PBE predicts that ordered GaAs0.6Sb0.4 (100) in C2 (14.1-Å-thick slab) has a calculated electronic band gap of 0.71 eV. Measurements on GaAs0.6Sb0.4 (alloy, F-43m) find a band gap of 0.95 eV (298 K, E0 transition; flash-evaporated films and bulk samples, optical measurement).
PBEsol predicts that the (11-20) surface of Mg4SiGe in R-3m (6.7 Å film) has a calculated electronic band gap of 0.00 eV.
PBE predicts that La3In4Cl in I4/mcm has a calculated electronic band gap of 0.00 eV.
HSE06 predicts that anatase TiO2 in I41/amd has a calculated electronic band gap of 3.57 eV. Measurements on it find a band gap of 3.2 eV (anatase, bulk).
PBE gives ordered PbS0.5Se0.5 in R-3m a calculated electronic band gap of 0.45 eV. Measurements on PbS0.5Se0.5 (alloy, Fm-3m) find a band gap of 0.33 eV (300 K).
rev-vdW-DF2 predicts that a freestanding sheet of ZrPtSe3Te in Cm (1 monolayer) has a calculated electronic band gap of 0.00 eV.
GLLB-SC gives tetragonal rutile SnO2 (001) (8.0-Å-thick slab) a calculated electronic band gap of 2.80 eV. As measured, SnO2 (P42/mnm) has a band gap of 3.6 eV (n-type).
PBE predicts that ordered Cd0.5Hg0.5Se (11-20) in P3m1 (8.8-Å-thick slab) has a calculated electronic band gap of 1.04 eV.